r2SCAN meta-GGA gives TiCu (P6̄m2) ((0001) biaxial strain, ε = -0.8%) a density of states within about 0.2 eV of the Fermi level of 0.988 states/eV per atom and a mean Fermi velocity of 3.205 10⁵ m/s.
r2SCAN meta-GGA predicts that ordered Ta₀.₂₅Nb₀.₇₅P (Pm) (ε = +1% along [001], all other strain components zero) has a density of states within about 0.2 eV of the Fermi level of 0.639 states/eV per atom.
DFT (PBEsol) predicts that anti-CdI2-type W₂C has a density of states within about 0.2 eV of the Fermi level of 0.466 states/eV per atom, a mean Fermi velocity of 6.908 10⁵ m/s, a shear modulus (Hill average) of 165.5 GPa, a Young's modulus (Hill average) of 426.2 GPa, an energy relative to the Pbcn structure of 73.06 meV/atom and a Poisson's ratio (Hill average) of 0.288. Experimentally, W2C (P-31m) has a Poisson's ratio of 0.286 (polycrystal). Experimentally, W2C (close-packed hexagonal, P63/mmc) has a Young's modulus of 421 GPa.
DFT (PBEsol) gives ordered EuIn₀.₅Al₁.₅ (R3̄m) (remark: doubtful) a density of states within about 0.2 eV of the Fermi level of 1.254 states/eV per atom and a spin polarisation near the Fermi level of 63.06 %.
optB88-vdW gives YO (F4̄3m) (ε_biax = +2% in the (110) plane, all other strains zero) a density of states within about 0.2 eV of the Fermi level of 0.806 states/eV per atom and a mean Fermi velocity of 3.744 10⁵ m/s.
DFT (PBE) gives TaZrN (P4/nmm) a density of states within about 0.2 eV of the Fermi level of 0.674 states/eV per atom.
DFT (PBE) predicts that C54-TiSi₂ has a density of states within about 0.2 eV of the Fermi level of 0.364 states/eV per atom.
DFT (PBE) gives Ti₄NbN₅ (R3̄m) (+0.75% uniaxial strain parallel to [112̄0]) a density of states within about 0.2 eV of the Fermi level of 0.417 states/eV per atom, an energy relative to the unstrained cell of 0.707 meV/atom and a uniaxial stress, positive in tension of 3.032 GPa.
DFT (PBEsol) predicts that TaNbSiGe (Pmm2) (at 6 GPa) has a density of states within about 0.2 eV of the Fermi level of 0.361 states/eV per atom.
r2SCAN meta-GGA predicts that Ag2CuAl2 (Immm) (-1% biaxial strain in the (001) plane) has a density of states within about 0.2 eV of the Fermi level of 0.283 states/eV per atom.
TPSS predicts that Cr₄VN₅ (R3̄m) (remark: doubtful) has a density of states within about 0.2 eV of the Fermi level of 0.716 states/eV per atom, a spin polarisation near the Fermi level of 36.01 % and a largest spin moment on one atom of 2.436 μB.
PW91 gives Li₂Ag (R3m) a density of states within about 0.2 eV of the Fermi level of 0.364 states/eV per atom and a mean Fermi velocity of 8.772 10⁵ m/s.
DFT (PBE) gives Ti2BSn (P63/mmc) a density of states within about 0.2 eV of the Fermi level of 0.353 states/eV per atom.
rVV10 gives GeSc₂Se₂Te₂ (R3m) a density of states within about 0.2 eV of the Fermi level of 0.229 states/eV per atom.
DFT (PBE) gives CuTlO₂ (R3̄m) (remark: doubtful) a density of states within about 0.2 eV of the Fermi level of 0.490 states/eV per atom.
optB86b-vdW predicts that a freestanding sheet of CuSnO₂ (uniaxial strain of -0.8% in the sheet plane, transverse to the shortest primitive vector) (remark: doubtful) has a density of states within about 0.2 eV of the Fermi level of 0.238 states/eV per atom.
DFT-LDA gives GeGa2Se2Te2 (I-4m2) a density of states within about 0.2 eV of the Fermi level of 0.447 states/eV per atom.
SCAN gives RuMoN2 (P4/mmm) a density of states within about 0.2 eV of the Fermi level of 0.897 states/eV per atom and a mean Fermi velocity of 3.176 10⁵ m/s.
r2SCAN meta-GGA predicts that hcp Re (P6₃/mmc) (at 15 GPa) has a density of states within about 0.2 eV of the Fermi level of 0.770 states/eV per atom and a mean Fermi velocity of 5.992 10⁵ m/s.
DFT (PBE) gives rock-salt YBi a density of states within about 0.2 eV of the Fermi level of 0.151 states/eV per atom, a mean Fermi velocity of 6.989 10⁵ m/s, a Drude plasma energy (mean over directions) of 2.426 eV and a resistivity times mean free path, ρλ (mean over directions) of 59.71 10⁻¹⁶ Ω m².
WC predicts that Mn₂RhGa (P4/mmm) has a density of states within about 0.2 eV of the Fermi level of 0.727 states/eV per atom, a mean Fermi velocity of 2.963 10⁵ m/s, a spin polarisation near the Fermi level of -29.53 % and a largest spin moment on one atom of 3.258 μB.
DFT (PBE) predicts that TiMo₆Al (Pm3̄) (-1.5% uniaxial strain parallel to [111]) has a density of states within about 0.2 eV of the Fermi level of 0.708 states/eV per atom, an energy relative to the unstrained cell of 2.294 meV/atom and a uniaxial stress, positive in tension of -3.001 GPa.
DFT (PBE) predicts that ZrRuSi₂ (Pmc2₁) has a density of states within about 0.2 eV of the Fermi level of 0.468 states/eV per atom.
r2SCAN meta-GGA gives ordered Si₁.₅Ge₀.₅C (Imm2) (ε_biax = -3% in the (001) plane, all other strains zero) a density of states within about 0.2 eV of the Fermi level of 0.111 states/eV per atom and a mean in-plane stress, positive in tension of -12.16 GPa.